Calculated properties

Task: estimate the r2SCAN+D3(BJ)-ATM result for a neutral Cu monovacancy in CaCu3Sn4O12 [Im-3, #204] (40-atom cell).
Answer: total magnetic moment per cell 3 Bohr magnetons and largest on-site spin moment 0.678 Bohr magnetons

Task: estimate the PBEsol result for the (100) surface plane of Gd2CuO4 (gadolinium copper oxide) [I4/mmm, #139] (3.9 Å film).
Answer: magnetic moment 2.03 μ_B/atom

Task: estimate the r2SCAN+SOC result for a neutral W monovacancy (site 2 of 2) in WTi2SiC4 [Pm, #6] (32-atom cell, from the pure elements) (remark: doubtful: it includes the strain energy of another functional's geometry).
Answer: defect formation enthalpy ΔHf 3.20 eV

Q: What does HSE06 give for the (110) surface of MnFe2Ge [F-43m] (7.9 Å film)?
A: The magnetic moment is 2.25 μ_B/atom.

Q: What does r2SCAN give for the (110) surface plane of ZrRuIrAl [F-43m, #216] (8.8 Å film)?
A: The surface energy γ is 2.39 J m⁻².

Q: What does r2SCAN+D4 give for LiO2 [Pa-3]?
A: The mean density of states in a window of roughly ±0.4 eV centred on EF is 1.201 states/eV per atom.

Q: What does r2SCAN+D3(BJ) give for NbPtS2Se2 [Pm, #6]?
A: The ΔHf is -0.69 eV per atom.

Q: What does PBEsol give for Ti2Co8CuNi [P-4m2, #115]?
A: The magnetic moment is 0.75 μ_B/atom.

Q: What does PBEsol give for Rb substituting for Sr in Sr-åkermanite (Sr2MgSi2O7) [P-421m] (1 in 8)?
A: The calculated largest gap near EF is 4.513 eV and the calculated energy gap between occupied and unoccupied states is 0.000 eV.
As measured, undoped Sr2MgSi2O7 (P-421m) has an optical gap of 7.29 eV (powder, 10 K, host exciton peak in synchrotron VUV excitation spectrum).

Task: estimate the r2SCAN result for ScZrCoSi2 [C2/m, #12].
Answer: mean density of states in a window of roughly ±0.4 eV centred on EF 0.539 states/eV per atom

Q: What does BEEF-vdW give for Sr6AsP2At3 [C2/m]?
A: The ΘD (elastic) is 184.6 K.

Q: What does HSE06 give for the (110) surface of MgSc3Pd2 [P4/mmm] (11.9 Å film)?
A: The work function is 3.61 eV.

Task: estimate the HSE06 result for Sn replacing Bi in Y2BiO2 [I4/mmm, #139] (1 in 5).
Answer: substitution energy 0.62 eV

Task: estimate the LDA result for thortveitite-type zinc pyrovanadate.
Answer: mean atomic volume 11.6 Å³ per atom
Measurements on it find a volume of 12.71 Å³/atom (diffraction).

Task: estimate the PBEsol result for MnAl (manganese aluminum) [Pm-3m, #221].
Answer: mean atomic volume 12.4 Å³ per atom

Task: estimate the PBEsol result for NiAgCu5 [I4mm, #107].
Answer: softest optical mode frequency at q = 0 (negative if unstable) 76.74 cm⁻¹

Q: What does LDA give for Br replacing Se in a sheet of SnZnSSe (25% Br) (remark: doubtful)?
A: The work function is 5.05 eV.

Task: estimate the BEEF-vdW result for the (110) surface of Pt4Ni [I4/m] (8.6 Å film) (remark: doubtful).
Answer: work function 5.62 eV

Task: estimate the MACE-MPA-0 (machine-learned potential) result for Te replacing S (site 2 of 2) in Cd2SSe [Pmm2, #25] (1 in 6).
Answer: substitution energy 0.43 eV

Task: estimate the r2SCAN result for the (001) surface of MgHf5Ir6 [Immm] (19.6 Å film).
Answer: work function 4.50 eV

Task: estimate the r2SCAN+rVV10 result for the (0001) surface plane of Ni3Au2In2 [R-3m, #166] (13.3 Å film).
Answer: mean density of states in a window of roughly ±0.2 eV centred on EF 0.519 states/eV per atom

Q: What does r2SCAN+rVV10+SOC give for the (010) surface plane of RbInP [C2/m, #12] (6.2 Å film)?
A: The electron affinity (EA) is 2.60 eV.

Task: estimate the HSE06 result for a (11-20) film of YbZnSn (about 9 Å thick, with Si for the outermost Sn).
Answer: mean density of states in a window of roughly ±0.2 eV centred on EF 0.275 states/eV per atom

Q: What does r2SCAN+rVV10 give for a neutral Br monovacancy (2-fold site) in SnBr2 (stannous bromide) [Pnma, #62] (24-atom cell)?
A: The total magnetic moment per cell is 0.999 Bohr magnetons and the largest on-site spin moment is 0.176 Bohr magnetons.

Task: estimate the r2SCAN result for a neutral Ag monovacancy (site 1 of 2) in MgAg6Al [P4/mmm, #123] (32-atom cell, from the pure elements).
Answer: defect formation enthalpy ΔHf 0.82 eV

Task: estimate the PBEsol result for Ti2Ru3Ga [P4/mmm, #123].
Answer: ΔHf -0.67 eV per atom

Q: What does r2SCAN give for O replacing N in Ga4NAs2Sb [I-4, #82] (1 in 4)?
A: The substitution energy is -1.58 eV.

Task: estimate the PBEsol result for neutral Sr on the K site (site 1 of 2) in K2SrSnCl6 [R3, #146] (30-atom cell).
Answer: total magnetic moment per cell 1 Bohr magnetons and largest on-site spin moment 0.359 Bohr magnetons

Q: What does SG4 give for Nb replacing Ti in MAX-phase Ti2GaN (1 in 16) (remark: doubtful: it includes the strain energy of another functional's geometry)?
A: The substitution energy is 0.90 eV.

Task: estimate the r2SCAN+rVV10 result for a 2D form of TiSbSe4 [C2/m, #12] (1 layer) (remark: doubtful).
Answer: work function 5.68 eV

Task: estimate the r2SCAN result for the (100) surface plane of Sn2Si5 [C2/m, #12] (16.4 Å film, hydrogen-capped).
Answer: surface energy referenced to the bulk and molecular H2 0.392 J m⁻²

Task: estimate the HISS result for Na2SrCoO4 [I-4, #82].
Answer: calculated band gap Eg 2.95 eV